DFT results

- WPtAg (I4mm): r2SCAN shear modulus 74 GPa, Young's modulus 197 GPa
- fergusonite NbLaO4: r2SCAN volume 14.0 Å³/atom [observed: volume 13.85 Å³/atom (diffraction)]
- stannite CdAg2GeSe4 (I-42m): r2SCAN+rVV10 bulk modulus 55 GPa
- V2Ba3S8(100) surface (C2/c), slab: large: the study of adsorption in HSE06 (starting from r2SCAN's structures) adsorption energy of H by HSE06 0.25 eV
- Mg2CdTeSe2 (Imm2): r2SCAN calculated least direct gap 2.07 eV, calculated band gap with spin-orbit coupling 1.96 eV
- KMg3PdAs3O12 (C2/c): r2SCAN volume 12.2 Å³/atom
- Zn4TeO7 (F-43m): r2SCAN bulk modulus 145 GPa
- LaPaO4 (P4/mmm), (111) surface: r2SCAN semilocal electron affinity 3.51 eV, semilocal ionisation energy 6.19 eV
- Pt3Ta4Te6S8 (P-3): r2SCAN density 7.82 g/cm³, energy above competing phases 7 meV/atom, cohesive energy 4.94 eV/atom, states at Fermi level 0.25 per eV per atom
- Pb3Zr6C4(0001) surface (P-6m2): r2SCAN surface energy 0.30 J/m2
- MnNi2CdSb2 (I-42d): r2SCAN largest atomic moment 4.01 μB, magnetisation 0.44 T, size of the spin polarisation at Fermi level 4 %, lead of parallel spins over the best other order 32 meV per magnetic atom
- Cu2Ge3O8 (C2/m): r2SCAN+U+rVV10 bulk modulus 172 GPa